First-principles data

Sn2GeZnSe4 (Pm) / r2SCAN0 / calculated band-gap energy: 1.19 eV
Ti3NbSiC2 (Cmcm) / PET-MAD-S 1.6 (machine-learned potential) / G_H: 118.1 GPa / polycrystalline Young's modulus (Hill): 292.4 GPa / Voigt-Reuss-Hill Poisson ratio ν_VRH: 0.238 / polycrystalline P-wave velocity: 8.023 km/s / transverse elastic wave velocity in the polycrystal: 4.707 km/s / elastic Debye temperature θ_D: 663.4 K
ordered In2CS0.5Te0.25Se0.25 (Imm2) / SG4 / mean density of states in a window of roughly ±0.4 eV centred on E_F: 0.249 states/eV per atom
Hf3VO8 (R-3m) / AM05 (remark: doubtful: it includes the strain energy of another functional's geometry) / formation energy from the elements: -3.16 eV per atom
scheelite-type PWO (I4_1/a) / HSE / calculated smallest direct gap: 4.637 eV; vs experimental value: optical gap 4.2 eV (room-temperature reflectance maximum)
ordered InP0.875As0.125 (Fmm2) / mBJ / reciprocal of the direction-averaged inverse hole effective mass: 0.228 m_e
Ni2PtMn (Pmmm) / GGA-PBEsol / formation energy from the elements: -0.07 eV per atom
WNbSeTe3 (P3m1) / vdW-DF-cx / formation energy from the elements: -0.32 eV per atom
SrAgSb (P-6m2) / PET-MAD-S 1.6 (machine-learned potential) / volume: 28.8 Å³/atom; vs experimental value: SrAgSb (P63/mmc): volume 27.93 Å³/atom (diffraction)
PdSn3P4 (I-42m) / PBEsol+DMFT / long-time d-shell moment in the paramagnet (maximum over sites): 0.000 μB / largest instantaneous d-shell magnetic moment: 0.713 μB / m*/m_band: 1.012
Sr4O3 (R-3m), under 4 GPa / PET-OMAD-S (machine-learned potential) / volume: 19.5 Å³/atom
Fe6AlSnC2 (I4/mmm) / r²SCAN / volume: 11.4 Å³/atom
magnesium metatitanate (MgTiO3) (R32), R32-type order, 12% pairs of dissimilar atoms / r²SCAN / formation energy from the elements: -3.10 eV per atom; vs experimental value: MgTiO3 (geikelite, R-3): formation enthalpy -1572.8 kJ/mol (298.15 K)
ordered CdW0.5Mo0.5N2 (P-6m2) / PET-OMat-S (machine-learned potential) / formation energy from the elements: -0.07 eV per atom
ZnGa3AsTe4 (P1) / PET-OMAD-S (machine-learned potential) / lowest optical phonon frequency at Γ (imaginary shown as negative): 42.09 cm-1
CuLi2IrH6 (P-3m1), same cell size and shape as NaLi2IrH6 / DSH / calculated band-gap energy: 4.61 eV
PdNi5B2 (Immm) / GGA-PBEsol / formation energy from the elements: -0.19 eV per atom
HfZrSnTe6 (P3m1), ε_biax = +1.6% in the (11-20) plane / LDA / mean density of states in a window of roughly ±0.2 eV centred on E_F: 0.293 states/eV per atom
CoNiCuAl2 (P3m1), under 3 GPa / GGA-PBEsol / volume: 12.7 Å³/atom
Co4PtCu (Pmm2) / PBEsol+DMFT / long-time d-shell moment in the paramagnet (maximum over sites): 1.010 μB / largest instantaneous d-shell magnetic moment: 1.681 μB / m*/m_band: 2.431
Au4Ag2Cd3 (C2/m) / PBEsol+D3(BJ) / calculated band-gap energy: 0.00 eV
C2HgN2Se2 (C2/m) / rev-vdW-DF2 / calculated band-gap energy: 1.59 eV
AuAgCl6 (P312), ε_biax = +1.5% in the (0001) plane / PBEsol0 (remark: doubtful) / calculated smallest direct gap: 1.919 eV
ordered MoS0.5Se0.5Te (P3m1) / r2SCAN+rVV10 / volume: 22.3 Å³/atom
InPbI3 (Cmcm) / MACE-MPA-0 (machine-learned potential) / formation energy from the elements: -0.73 eV per atom
Cs2CuCl3Br (I4mm) / r²SCAN / volume: 31.4 Å³/atom
TiPtSn2S8 (P2/m) / rev-vdW-DF2 (remark: doubtful: the gap is so narrow that the bands may be inverted) / reciprocal of the direction-averaged inverse hole effective mass: 0.604 m_e
TiFe2Cd (P4/mmm) / GGA-PBEsol (remark: doubtful) / lowest optical phonon frequency at Γ (imaginary shown as negative): 94.80 cm-1
Pb3Sn2SSe4 (R3m), under biaxial strain of -4.5% in the (0001) plane, other dimensions fixed / MACE-MPA-0 (machine-learned potential) / elastic strain energy: 39.95 meV/atom / average in-plane stress (tensile positive): -5.490 GPa
Al4GaNP4 (Imm2), +1% uniaxial strain parallel to [001] / TASK (remark: doubtful: the differences between the cells may be largely numerical noise or rounding) / conduction-band effective mass: 0.30 m_e
Sc2FeCo3 (R-3m), ε_biax = -1.6% in the (0001) plane / PBEsol+SOC / calculated band-gap energy: 0.00 eV
Cs2PdHgBr6 (I4/mmm), -1% uniaxial strain parallel to [100] / GGA-PBEsol / volume: 32.7 Å³/atom